Q: What does PET-OMAD-S (machine-learned potential) give for Cd7S2Se2Te3 (C2/m)?
A: The wavenumber of the lowest-lying optical phonon at the Brillouin zone centre (negative if imaginary) is 11.69 1/cm.

Q: What does DFT-r2SCAN give for Mg2GeO4 (Fd-3m) (+2% biaxial strain in the (001) plane, other dimensions held)?
A: The strain-induced change in total energy is 9.789 meV per atom and the average in-plane stress (σxx + σyy)/2 (tensile > 0) is 7.461 GPa.

Q: What does DFT-HSE06 give for NbNi4 (I4/m) (remark: without LO-TO splitting)?
A: The highest Γ-point phonon frequency is 240 1/cm.

As measured, unstrained GaS (P63/mmc) has a volume of 21.57 Å³/atom (diffraction).
Q: What does MACE-MPA-0+D3(BJ) (machine-learned potential) give for GaS (R-3m) (-1% axial strain in the [11-20] direction)?
A: The V/N is 21.9 Å³/atom.

Q: What does DFT (LDA) give for CdHg3Se4Sn4 (P3m1)?
A: The calculated energy gap is 0.00 eV.

Task: estimate the SevenNet-0 (machine-learned potential) result for Sc3Ru2Ni (P4/mmm) (remark: without LO-TO splitting).
Answer: highest Γ-point phonon frequency 247 1/cm

Task: estimate the DFT-PBEsol result for rhombohedral perovskite KNbO3 (+2.4% biaxial strain parallel to (11-20)).
Answer: strain-induced change in total energy 10.11 meV per atom and average in-plane stress (σxx + σyy)/2 (tensile > 0) 5.250 GPa

Q: What does DFT-PBEsol give for GaHfTi2 (P4/mmm) (remark: doubtful)?
A: The ⟨vF⟩ is 2.307 10⁵ m/s.

Task: estimate the PBEsol0 result for Ca4SSe7Si2 (Pm) (-0.8% biaxial strain parallel to (100)).
Answer: calculated energy gap 3.96 eV

Task: estimate the DFT-HSE06 result for CuPd2Sn4 (R-3m) (+0.8% biaxial strain parallel to (10-10)).
Answer: calculated energy gap 0.00 eV

Task: estimate the DFT-PBEsol result for Sr2MnMgO2Se2 (Cm).
Answer: V/N 20.8 Å³/atom

Q: What does MACE-MPA-0 (machine-learned potential) give for half-Heusler NbRuSb (F-43m) (-2.4% biaxial strain parallel to (001))?
A: The V/N is 19.2 Å³/atom.

Task: estimate the DFT-r2SCAN result for Al5NAsP2Sb (Cm).
Answer: formation enthalpy -0.58 eV atom⁻¹

Q: What does PET-OMat-S (machine-learned potential) give for Ga4NAs2Bi (I-42m)?
A: The bulk modulus B0 is 66 GPa.

Task: estimate the HISS result for NiPtTa6 (Pm-3).
Answer: shear sound speed (polycrystalline) 2.654 km/s and Debye characteristic temperature from elastic data 345.2 K

Task: estimate the DFT-PBEsol result for CuS4V2 (Imm2) (P = 20 GPa).
Answer: V/N 13.5 Å³/atom

Task: estimate the DFT-PBEsol result for NTiW (C2/m) (remark: without LO-TO splitting).
Answer: highest Γ-point phonon frequency 651 1/cm

Q: What does r²SCAN+rVV10 give for GaInY2 (Amm2) (remark: doubtful: it includes the strain energy of another functional's geometry)?
A: The formation enthalpy is -0.69 eV atom⁻¹.

Q: What does SCAN give for In4CN2O (I-42m)?
A: The formation enthalpy is -0.19 eV atom⁻¹.

Q: What does DFT-PBEsol give for AgCl6Cs2Rh (P-3m1)?
A: The V/N is 28.6 Å³/atom.

Q: What does MACE-MPA-0 (machine-learned potential) give for Ni3PdIn4 (Im-3m)?
A: The wavenumber of the lowest-lying optical phonon at the Brillouin zone centre (negative if imaginary) is 44.72 1/cm.

Q: What does DFT-PBEsol give for CoNi3Pd2 (P2/m)?
A: The calculated energy gap is 0.00 eV.

Q: What does AFQMC give for AsInO4 (Cmmm)?
A: The cohesive energy is 4.259 eV atom⁻¹.

Task: estimate the DFT-PBEsol result for CsFH (C2/m) (-0.75% axial strain in the [100] direction) (remark: without LO-TO splitting).
Answer: highest Γ-point phonon frequency 4006 1/cm